Computed values

According to HISS, a neutral Si vacancy (Vac_Si) (next to 5 Si, 1 Ti and 4 V) in orthorhombic TiV2Si6 (C222) (supercell size: 36 atoms) has a N(E) within ~0.4 eV of EF of 0.311 states/eV per atom. According to r2SCAN+D3(BJ), a neutral Zn vacancy in MgZnO2 (P63mc) (32-atom cell) has a calculated largest energy gap near the Fermi level of 2.195 eV and a calculated gap between the highest occupied and lowest unoccupied levels of 0.000 eV. In experiments on MgZnO2 (alloy, P63mc), the band gap is 4.5 eV (film).